DFT results

BaZnCd in C2/m, on the lattice of BaZnIn / HISS / density of states within about 0.2 eV of the Fermi level 0.562 states/eV per atom
orthorhombic TiNbTaN3 in #38, on the lattice of TaNbVN3 / hybrid DFT (HSE06) / density of states within about 0.2 eV of the Fermi level 0.351 states/eV per atom
orthorhombic WTa2Si6 in #21 / hybrid DFT (HSE06) / density of states within about 0.2 eV of the Fermi level 0.187 states/eV per atom
rhombohedral PbSn4Si3 in #160 / hybrid DFT (HSE06) / density of states within about 0.2 eV of the Fermi level 0.067 states/eV per atom
orthorhombic AlTaB in #63 / optPBE-vdW / density of states within about 0.2 eV of the Fermi level 0.335 states/eV per atom
orthorhombic YLaC4 in #65 / HSEsol / density of states within about 0.2 eV of the Fermi level 0.244 states/eV per atom
orthorhombic Al2ZrSi in #63 / SCAN+rVV10 / density of states within about 0.2 eV of the Fermi level 0.268 states/eV per atom
tetragonal CuBaPF in #129, on the lattice of BaMnPF / HISS / density of states within about 0.2 eV of the Fermi level 0.323 states/eV per atom
AlCu3 in P4/mmm / DFT (r2SCAN) / density of states within about 0.2 eV of the Fermi level 0.290 states/eV per atom / mean Fermi velocity 10.44 10⁵ m/s / Drude plasma energy (mean over directions) 8.936 eV / Drude plasma energy (in the basal plane) 8.983 eV / Drude plasma energy (along c) 8.842 eV / resistivity times mean free path, ρλ (mean over directions) 7.154 10⁻¹⁶ Ω m²
tetragonal Cu2LaGeSi in #107 / HSE12s / density of states within about 0.2 eV of the Fermi level 0.242 states/eV per atom
Zr2MgAl in Cmmm / MS-PBEl / density of states within about 0.2 eV of the Fermi level 0.780 states/eV per atom
tetragonal AuV in #129, on the lattice of TiAu / TM / density of states within about 0.2 eV of the Fermi level 0.755 states/eV per atom / spin polarisation near the Fermi level 20.37 % / largest spin moment on one atom 0.765 μB
trigonal SnPtO in #156 / vdW-DF3-opt2 / density of states within about 0.2 eV of the Fermi level 0.356 states/eV per atom / mean Fermi velocity 3.478 10⁵ m/s
L12 Pd3Fe, +4.5% biaxial strain in the (110) plane / r2SCAN+SOC / density of states within about 0.2 eV of the Fermi level 0.676 states/eV per atom / largest spin moment on one atom 3.545 μB / largest orbital moment on one atom, in size 0.065 μB; vs experiment: unstrained Pd3Fe (Pm-3m): ordered moment = 3 μB (for Fe, neutron diffraction)
HfRhCuSi2 in I-4m2 / DFT (PBEsol) / density of states within about 0.2 eV of the Fermi level 0.437 states/eV per atom / shear modulus (Hill average) 67.71 GPa / Young's modulus (Hill average) 181.1 GPa / elastic constant C11 220.9 GPa / elastic constant C12 161.1 GPa / elastic constant C13 154.7 GPa
tetragonal CuPd2Hf in #139 / hybrid DFT (HSE06) / density of states within about 0.2 eV of the Fermi level 0.314 states/eV per atom / mean Fermi velocity 6.501 10⁵ m/s